K2NaRhF6 (Fm-3m): theory against experiment

Density
- measured: 3.57 g/cm³ (elpasolite, powder)
- calculated, r2SCAN: 3.66 g/cm³
- calculated, PBEsol: 3.635 g/cm³
- calculated, HSE06: 3.559 g/cm³

Lattice constant a
- measured: 8.362 Å (elpasolite, powder)
- calculated, r2SCAN: 8.323 Å
- calculated, PBEsol: 8.346 Å
- calculated, HSE06: 8.404 Å

Volume
- measured: 14.62 Å³/atom (diffraction)
- calculated, PET-OMAD-S (machine-learned potential): 14.63 Å³/atom
- calculated, optB88-vdW: 14.61 Å³/atom
- calculated, r2SCAN: 14.45 Å³/atom
- calculated, vdW-DF-cx: 14.78 Å³/atom
- calculated, PBEsol: 14.53 Å³/atom
- calculated, PET-OMat-S+D3(BJ) (machine-learned potential): 14.85 Å³/atom
- calculated, CHGNet 0.3.0 (machine-learned potential): 15.4 Å³/atom
- calculated, PET-OMat-S (machine-learned potential): 15.33 Å³/atom
- calculated, LDA: 13.59 Å³/atom
- calculated, HSE06: 14.84 Å³/atom
- calculated, r²SCAN+rVV10: 14.15 Å³/atom